Experiment gives unstrained InSe (P-6m2) a band gap of 1.31 eV (4 K, near-band-edge photoluminescence peak). HSE03 predicts that ε-InSe (-3% isotropic strain within the (0001) plane) has a computed smallest valence-to-conduction band gap at the same k-point of 1.474 eV. MACE-MPA-0 (machine-learned potential) gives tetragonal Co2FeMg (space group #123) a ΔHf of 0.04 eV/atom. MS2 predicts that orthorhombic MoO9W2 (space group #65) ((001) plane strained biaxially by +3.6%, remaining dimensions unchanged) has a computed E_gap of 0.34 eV. HSEsol predicts that monoclinic O8Si3Ti (space group #12) has a computed E_gap of 3.48 eV. GGA-PBEsol gives 9R Li (space group R-3m) (+2% uniaxial strain along [0001]) a lowest q = 0 optical phonon frequency ν_opt (minus sign if imaginary) of 84.89 cm-1. WC predicts that B1 INa has an average electron effective mass of 0.26 m_0. WC gives tetragonal P2TaV (space group #123) (remark: not the ground state) a DOS within ~0.2 eV of EF of 0.944 states/eV per atom, a mean Fermi velocity ⟨vF⟩ of 3.698 10⁵ m/s, an electron spin polarization in an energy window around EF of 32.62 % and a largest local spin magnetic moment μ_spin of 0.952 Bohr magnetons. As measured, InSb (F-43m) has a shear modulus of 23 GPa (isotropic average), a Young's modulus of 61.9 GPa (zincblende, isotropic polycrystal average), a C11 of 66.7 GPa (300 K), a C12 of 36.5 GPa (cubic), a C44 of 30.2 GPa (single crystal, 300 K) and a Poisson's ratio of 0.27 (sphalerite). GGA-PBEsol gives InSb a Hill-averaged shear modulus GH of 20.90 GPa, a modulus of elasticity (Hill average) of 54.14 GPa, a C11 of 62.58 GPa, a C12 of 34.87 GPa, a C44 of 27.53 GPa and a Voigt-Reuss-Hill Poisson ratio ν_VRH of 0.295.